RPBE run on L21 MnCo2Si finished: lattice parameter along the a axis = 5.671 angstrom [expt.: a = 5.654 Å (L2_1 Heusler)]
PBE run on tungsten oxytetrachloride [I4] finished: lattice parameter along the a axis = 9.647 angstrom, lattice constant c = 3.988 angstrom [expt.: a = 8.48, c = 3.995 Å (diffraction)]
B3LYP run on sodium chlorate [P213] finished: lattice parameter along the a axis = 6.649 angstrom [expt.: a = 6.58 Å (G0_1 (NaClO3 type), diffraction)]
PBE run on spinel CdIn2O4 [Fd-3m] finished: lattice parameter along the a axis = 9.315 angstrom [expt.: a = 9.115 Å (spinel)]
AM05 run on manganese bismuth telluride [R-3m] finished: lattice parameter along the a axis = 4.281 angstrom, lattice constant c = 41.331 angstrom [expt.: a = 4.324, c = 40.888 Å (295 K, X-ray powder diffraction)]
r²SCAN run on rhombohedral bismuth telluride [R-3m] finished: lattice parameter along the a axis = 4.419 angstrom, lattice constant c = 32.664 angstrom [expt.: a = 4.38, c = 30.6 Å (tellurobismuthite, natural mineral, trace Se, X-ray powder diffraction)]
BLYP run on antifluorite rubidium sulfide [Fm-3m] finished: lattice parameter along the a axis = 7.981 angstrom [expt.: a = 7.65 Å (antifluorite)]
LAK run on cementite-type Pd3Si finished: lattice parameter along the a axis = 6.044 angstrom, b = 7.690 angstrom, lattice constant c = 5.310 angstrom [expt.: a = 5.735, b = 7.555, c = 5.26 Å (diffraction, on the paper's own axes)]
vdW-DF-cx run on SmK3As2S8 [C2/c] finished: lattice parameter along the a axis = 10.357 angstrom, b = 18.610 angstrom, lattice constant c = 8.835 angstrom, lattice parameter β = 116.98 degrees
AM05 run on Zn3P2S8 [P-4n2] finished: lattice parameter along the a axis = 7.799 angstrom, lattice constant c = 9.082 angstrom [expt.: a = 7.823, c = 9.053 Å (diffraction)]
revTPSS run on kesterite copper zinc germanium selenide finished: lattice parameter along the a axis = 5.601 angstrom, lattice constant c = 11.113 angstrom [expt.: a = 5.61 Å (X-ray diffraction)]
HSEsol run on orthorhombic beryllium silicon nitride [Pna21] finished: lattice parameter along the a axis = 4.945 angstrom, b = 5.708 angstrom, lattice constant c = 4.642 angstrom [expt.: a = 2.869, c = 4.668 Å (mean value; basic cell, superstructure ignored, on the paper's own axes)]